{"formula": "tin zirconium molybdenum selenide SnZrMoSe6", "sg": "P3m1", "xc": "r2SCAN+rVV10", "unit cell dimension a [Å]": 3.678, "unit cell dimension c [Å]": 18.45, "theoretical density [g cm⁻³]": 5.991, "mean NN distance [Å]": 2.647}
{"formula": "Nb9AsO25", "sg": "P4/n", "xc": "HSE06", "unit cell dimension a [Å]": 15.69, "unit cell dimension c [Å]": 3.814, "theoretical density [g cm⁻³]": 4.636, "mean NN distance [Å]": 1.821, "smallest first-neighbour distance of niobium [Å]": 1.770, "longest center-to-vertex distance in the Nb coordination polyhedron [Å]": 2.310}
{"formula": "ordered Mg0.125Cd0.5Zn0.375S", "sg": "P3m1", "case": "+0.8% [0001] uniaxial strain", "xc": "r²SCAN", "unit cell dimension a [Å]": 3.987, "unit cell dimension c [Å]": 26.61, "theoretical density [g cm⁻³]": 4.202, "mean NN distance [Å]": 2.422, "smallest first-neighbour distance of magnesium [Å]": 2.438, "longest center-to-vertex distance in the Mg coordination polyhedron [Å]": 2.451}
{"formula": "Fe-Co-Ni compound FeCo2Ni", "sg": "I-4m2", "xc": "GGA-PBEsol", "unit cell dimension a [Å]": 3.493, "unit cell dimension c [Å]": 6.931, "theoretical density [g cm⁻³]": 9.129, "mean NN distance [Å]": 2.460}
{"formula": "Sr-Zn-Al compound Sr2Zn7Al", "sg": "P-4m2", "xc": "GGA-PBEsol", "remark": "doubtful: the k-mesh, or the interpolation on it, may be too coarse", "unit cell dimension a [Å]": 4.292, "unit cell dimension c [Å]": 10.64}
{"formula": "strontium manganese antimonide SrMnSb2", "sg": "P4/nmm", "xc": "r²SCAN", "unit cell dimension a [Å]": 4.412, "unit cell dimension c [Å]": 11.69, "theoretical density [g cm⁻³]": 5.638, "mean NN distance [Å]": 3.019}
{"formula": "orthoenstatite-type MgGeO3", "measured": "a = 18.797, b = 8.944, c = 5.338 Å (orthopyroxene, 40 K, X-ray powder diffraction, on the paper's own axes); MgGeO3 (ilmenite, R-3): density = 4.97 g/cm³", "xc": "HSE06", "unit cell dimension a [Å]": 5.353, "b lattice parameter [Å]": 18.86, "unit cell dimension c [Å]": 8.977, "theoretical density [g cm⁻³]": 4.249, "mean NN distance [Å]": 1.789, "smallest first-neighbour distance of oxygen [Å]": 1.706}
{"formula": "SrMg2Ir4Si4", "sg": "I-42m", "case": "at 5 GPa", "xc": "r²SCAN", "unit cell dimension a [Å]": 6.904, "unit cell dimension c [Å]": 8.010, "theoretical density [g cm⁻³]": 8.850, "mean NN distance [Å]": 2.434}